Simulation summary

crystal  space group  case  measured  functional  remark  result
ordered BaTe0.5Se0.5  No. 129  2:2 superlattice  -  DFT (PBEsol)  -  orientationally averaged effective hole mass (harmonic average) 0.362 m_e
ordered In0.5Ga0.5S  -  2D sheet, parallel bilayer, S-on-S stacking  -  r2SCAN+D3(BJ)  -  lattice constant a 3.708 Å; nearest-neighbor distance averaged over all atoms 2.428 Å; vertical distance between the top and bottom atoms 13.56 Å; vertical separation of the two layer centers 8.655 Å
SbAsSSeI2  Pm  1 + 1 superlattice  -  optB88-vdW  -  electron effective mass 0.27 m_e
CdCl2  -  2D sheet, parallel bilayer, Cl-on-Cl stacking  -  DFT-LDA  -  ionisation energy 8.00 eV
AlB2N3  P3m1  -  -  DFT-LDA  doubtful: it includes the strain energy of another functional's geometry  E_form -1.25 eV per atom
InGaAlAs3  No. 7  2:2 superlattice  -  DFT (PBEsol)  -  avg. distance from Ga to its 4 NNs 2.467 Å; avg. distance from In to its 4 NNs 2.605 Å
SnS2  -  sheet, two layers, turned 180°, S over Sn  -  r2SCAN meta-GGA  -  electron affinity χ 5.28 eV
MgZnPI  No. 6  3:3 superlattice  -  WC  -  theoretical bandgap energy 0.94 eV
ordered Hf0.5Ti0.5O2  No. 18  -  Hf0.5Ti0.5O2 (orthorhombic, Pbcn): optical gap = 3.42 eV (film, as deposited, indirect allowed transition, XPS Hf:Ti 0.48:0.52, optical absorption)  HSE06 hybrid DFT  -  theoretical bandgap energy 4.37 eV
InS  -  sheet  -  PBE0@PBE  -  ionisation energy 7.28 eV
zincblende GaSb  -  -  bulk modulus = 56 GPa (zincblende)  PET-OMAD-S (machine-learned potential)  -  K_0 48 GPa
ordered GaAlSe1.5S1.5  No. 1  2:2 superlattice  -  WC  -  orientationally averaged effective hole mass (harmonic average) 1.377 m_e
Co3Ni  No. 44  -  -  DFT-LDA  -  DOS near E_F (about ±0.4 eV) 1.048 states/eV per atom; spin polarization near E_F -52.45 %; maximum site-projected spin moment 1.600 μ_B
zinc-blende GaAs  F-43m  -  volume = 22.59 Å³/atom (diffraction)  GFN1-xTB (tight binding)  -  volume per atom 24.1 Å^3/atom
Ni2MnFe  No. 187  1:1 superlattice  -  DFT (PBEsol)  doubtful: a reported test of magnetic order or of stability may not show what is said of it  maximum site-projected spin moment 2.211 μ_B
Ag2CuIn  No. 25  -  -  DFT (PBE)  -  E_form 0.07 eV per atom
InTe  -  2D sheet  -  PET-OMAD-S+D3(BJ) (machine-learned potential)  -  E_form -0.09 eV per atom
HfTiBC  No. 7  2:2 superlattice  -  DFT (PBEsol)  -  volume per atom 10.9 Å^3/atom
ordered PtSe0.5S0.5Te  No. 156  1:1 superlattice  -  rSCAN  -  theoretical bandgap energy 0.00 eV
LuTlPI  -  sheet, two layers, turned 180°, Tl over Lu  -  rev-vdW-DF2  -  lattice constant a 4.052 Å; nearest-neighbor distance averaged over all atoms 2.862 Å; vertical distance between the top and bottom atoms 13.80 Å; vertical separation of the two layer centers 8.600 Å
HfSeTe  -  sheet, two layers, turned 180°, Te over Te  -  DFT-LDA  -  DOS near E_F (about ±0.2 eV) 0.242 states/eV per atom
ordered Al0.5Ga0.5Sb  No. 156  -  -  HSE06 hybrid DFT  -  theoretical bandgap energy 0.75 eV
NbPbS2  No. 194  -  -  DFT (PBE)  -  DOS near E_F (about ±0.4 eV) 0.326 states/eV per atom
Ba2TaSnO6  Fm-3m  1 + 1 superlattice  -  DFT (PBEsol)  -  DOS near E_F (about ±0.4 eV) 0.174 states/eV per atom